We ran SCAN on TiV3O8 (P2/m) (-2.25% biaxial strain in the (001) plane) and found that its density of states within about 0.4 eV of the Fermi level is 0.359 states/eV per atom, its spin polarisation near the Fermi level is 98.68 % and its largest spin moment on one atom is 1.231 μB.
When Tl-2201 (TBCCO-2201) (I4/mmm, tetragonal) (+2.25% biaxial strain in the (100) plane, other dimensions held) is calculated with GGA-PBE, the density of states within about 0.4 eV of the Fermi level is 0.112 states/eV per atom, the spin polarisation near the Fermi level is -6.58 %, the largest spin moment on one atom is 0.112 μB and the energy relative to the unstrained cell is 6.507 meV/atom.
We ran r²SCAN on PbSi<sub>9</sub> (lead silicide) (C2, monoclinic) (remark: doubtful: it includes the strain energy of another functional's geometry) and found that its formation energy is 0.50 eV per atom.
We ran rev-vdW-DF2 on Pd2 Se3 Te1 (Pc, monoclinic) and found that its volume is 21.4 Å³ per atom.
When GaAlN<sub>2</sub> (gallium aluminum nitride) (P3m1, trigonal) (+2% uniaxial strain along [11-20], other dimensions held) is calculated with LDA, the theoretical band gap is 2.83 eV.
When K2ClBr (R-3m) is calculated with GGA-PBE, the volume is 34.6 Å³ per atom.
We ran r²SCAN on ZrTa<sub>7</sub>C<sub>8</sub> (zirconium tantalum carbide) (P2/m, monoclinic) and found that its theoretical band gap is 0.00 eV.
We ran r²SCAN on NaAs<sub>2</sub> (sodium arsenide) (Fd-3m, cubic) and found that its bulk modulus is 54 GPa.
When zirconium orthogermanate (Cmmm, orthorhombic) (at 3 GPa) is calculated with GGA-PBEsol, the volume is 11.0 Å³ per atom. In experiments on ZrGeO4 (I41/a) at ambient pressure, the volume is 10.41 Å³/atom (diffraction).
When potassium bismuthate (Pm-3m, cubic) (on the lattice of KNbO3) is calculated with GGA-PBEsol, the mean distance to the nearest neighbour is 2.158 Å and the mean distance from the Bi site to its 6 nearest neighbours is 1.993 Å.
When PtRu6CuAl8 (Pmmm) is calculated with GGA-PBE, the density of states within about 0.4 eV of the Fermi level is 0.497 states/eV per atom.
We ran GGA-PBE on BaSrZr<sub>2</sub>O<sub>6</sub> (barium strontium zirconium oxide) (Amm2, orthorhombic) (+3% biaxial strain in the (010) plane) (remark: doubtful) and found that its energy relative to the unstrained cell is 20.36 meV/atom.
When IrPt (R-3m) (+3% biaxial strain in the (10-10) plane) is calculated with MACE-MPA-0 (machine-learned potential), the lowest optical phonon at the zone centre (negative if imaginary) is 70.35 cm⁻¹.
We ran LDA on Ge1 Mo1 Si7 W3 (I4mm, tetragonal) and found that its density of states within about 0.4 eV of the Fermi level is 0.160 states/eV per atom.
When NbW (Cmmm) (+0.75% uniaxial strain along [010]) is calculated with PET-OMat-S (machine-learned potential), the volume is 17.1 Å³ per atom.
We ran GGA-PBEsol on CaF2-type nickel disilicide (-1% uniaxial strain along [111]) and found that its density of states within about 0.2 eV of the Fermi level is 0.298 states/eV per atom, its mean Fermi velocity is 6.504 10⁵ m/s, its energy relative to the unstrained cell is 0.883 meV/atom and its uniaxial stress, positive in tension is -2.122 GPa.
When Ge1 Li8 O6 (R-3, rhombohedral) is calculated with SevenNet-0+D3(BJ) (machine-learned potential), the bulk modulus is 111 GPa.
When the Mn-In-Al compound MnInAl (Fmmm, orthorhombic) (-1.6% biaxial strain in the (010) plane) is calculated with GGA-PBEsol, the density of states within about 0.2 eV of the Fermi level is 0.576 states/eV per atom, the spin polarisation near the Fermi level is -14.07 %, the largest spin moment on one atom is 1.567 μB, the energy relative to the unstrained cell is 4.506 meV/atom and the mean in-plane stress, positive in tension is -2.635 GPa.
When w-indium mononitride (at 1.5 GPa) is calculated with GFN1-xTB (tight binding), the volume is 17.1 Å³ per atom. In experiments on InN (P63mc) at ambient pressure, the volume is 15.39 Å³/atom (diffraction).
When the Co-Pt-Ni compound CoPt<sub>2</sub>Ni (Pmmm, orthorhombic) is calculated with GGA-PBE, the density of states within about 0.2 eV of the Fermi level is 1.142 states/eV per atom, the mean Fermi velocity is 3.221 10⁵ m/s, the spin polarisation near the Fermi level is -50.53 % and the largest spin moment on one atom is 1.938 μB.
When As1 Ga1 In1 P1 (Pmm2, orthorhombic) (+2.4% uniaxial strain along [010]) is calculated with SevenNet-l3i5+D3(BJ) (machine-learned potential), the volume is 24.4 Å³ per atom.
We ran LDA on tungsten(IV) sulfide (P6<sub>3</sub>/mmc, hexagonal) (-1% biaxial strain in the (0001) plane) and found that its energy relative to the unstrained cell is 3.492 meV/atom and its mean in-plane stress, positive in tension is -3.267 GPa.
We ran GGA-PBEsol on CaF2-type platinum dialuminide and found that its density is 8.035 g/cm³, its mean distance to the nearest neighbour is 2.557 Å, its lattice constant a is 5.905 Å and its mean distance from the Al site to its 4 nearest neighbours is 2.557 Å. Measurements on it find a density of 7.963 g/cm³ (X-ray) and a = 5.91 Å (diffraction).
When CuAlTi2O6 (R3) (+2.4% biaxial strain in the (0001) plane, other dimensions held) is calculated with r²SCAN (remark: without LO-TO splitting), the highest zone-center phonon frequency is 683 cm⁻¹.